Computed values

AlAs2In6P5 [R3m], +3% biaxial strain in the (0001) plane, other dimensions held by LAK => calculated band gap Eg 1.1 eV
TlFeSn2O6 (thallium iron tin oxide) [P4mm] by PBE+U => cell volume per atom 15 Å3/atom
vacancy-ordered double perovskite Br6K2Sn [Fm-3m], +0.8% biaxial strain in the (001) plane by DFT-PBEsol (remark: doubtful) => hole effective mass mh* harmonically averaged over directions 1.030 m_e
CoSn intermetallic [P63/mmc] by DFT-PBE => crystal density 8.416 g cm⁻³, mean nearest-neighbour distance 2.551 Å, unit-cell parameter a 4.059 Å, lattice parameter c 4.913 Å, Co-site bond length averaged over the 8 nearest neighbours 2.598 Å
ScMn4Al8 intermetallic [I4/mmm], +1.5% uniaxial strain along [100] by DFT-PBE => near-Fermi-level density of states (DOS, window half-width ≈ 0.4 eV) 0.668 states/eV per atom
ScAlO3 (scandium aluminum oxide) [R3c], -2.4% uniaxial strain along [0001] by DFT-PBEsol => unit-cell parameter a 5.092 Å, lattice parameter c 12.83 Å, crystal density 4.149 g cm⁻³, mean nearest-neighbour distance 1.909 Å, shortest Sc nearest-neighbour distance 2.056 Å, longest Sc–X distance (X = first-shell neighbor) 2.207 Å; vs expt.: unstrained ScAlO3 (perovskite, Pnma): density = 4.28 g/cm³
Zr3Ge3N8 [R3], -2% biaxial strain in the (0001) plane by DFT-r2SCAN => unit-cell parameter a 9.313 Å, lattice parameter c 6.939 Å, crystal density 5.770 g cm⁻³, mean nearest-neighbour distance 1.889 Å, shortest Zr nearest-neighbour distance 2.009 Å, longest Zr–X distance (X = first-shell neighbor) 2.219 Å
Al2CdSe2Te2 [C2], +1.5% biaxial strain in the (001) plane by DFT-PBEsol => hole effective mass mh* harmonically averaged over directions 0.325 m_e, strain-induced change in total energy 2.611 meV per atom, mean in-plane stress (negative in compression) 1.016 GPa
NaLiNb2O6 (sodium lithium niobium oxide) [R3], +3% uniaxial strain along [0001], other dimensions held by DFT (LDA) => hole effective mass mh* harmonically averaged over directions 2.916 m_e
BH8O7Rb [P-1] by HSE06@PBE => calculated direct gap Eg,dir 6.180 eV
Ni [Fd-3m] by MACE-MPA-0 (machine-learned potential) => cell volume per atom 11 Å3/atom; vs expt.: Ni (Fm-3m): volume = 10.94 Å³/atom (293 K, diffraction)
HLiS [Pmc21] by MACE-MPA-0 (machine-learned potential) => cell volume per atom 16 Å3/atom; vs expt.: volume = 15.81 Å³/atom (diffraction)
ordered NiGe0.5Si0.5 [Pmn21], +2% uniaxial strain along [100] by DFT-PBE => near-Fermi-level density of states (DOS, window half-width ≈ 0.2 eV) 0.277 states/eV per atom, strain-induced change in total energy 1.977 meV per atom, σ (uniaxial, tension positive) 2.218 GPa
Si4Ge2CSn [P3m1], P3m1 order with 8% unlike pairs by GFN1-xTB (tight binding) => cell volume per atom 21 Å3/atom
AlAsBN [Pmm2] by DFT-PBEsol => near-Fermi-level density of states (DOS, window half-width ≈ 0.2 eV) 0.201 states/eV per atom, mean Fermi velocity ⟨vF⟩ 8.361 10⁵ m/s, G_Hill 66.39 GPa, polycrystalline Young's modulus (Hill) 172.2 GPa
SSeSn, two-dimensional crystal, on the lattice of TiSSe by DFT-HSE06 (remark: doubtful) => ionization potential 5.7 eV